First-principles data

| Crystal | Space group | System | Method | Result | experiment |
|---|---|---|---|---|---|
| ReMoS$_{4}$ | Pm | uniaxially strained by -0.5% along [100] | PBE+D3(BJ) | DOS near E$_{F}$ (about ±0.2 eV) 0.467 states/eV per atom; energy relative to the unstrained structure 0.227 meV/atom; uniaxial stress (+ tensile, − compressive) -0.729 GPa | - |
| SiO$_{2}$ | Pna2$_{1}$ | - | MACE-MPA-0 (machine-learned potential) | volume per atom 15.7 Å3/atom | SiO2 (P3221): volume 12.56 Å³/atom (diffraction) |